DFT results

PET-OMAD-S (machine-learned potential) gives Cs2AuPBr6 (space group P4/mmm) an elastic stiffness coefficient c44 of 8.77 GPa, a Poisson's ratio (Voigt–Reuss–Hill average) of 0.295, a longitudinal wave speed c_L in a polycrystal of 2.911 km s⁻¹, an isotropic aggregate V_S of 1.571 km s⁻¹ and a Θ_D (elastic) of 167.0 K.
GGA-PBEsol predicts that WZ indium arsenide ((0001) biaxial strain, ε = +2%) has a mean atomic volume of 29.0 Å^3/atom. When unstrained InAs (F-43m) is measured, the volume is 27.79 Å³/atom (diffraction).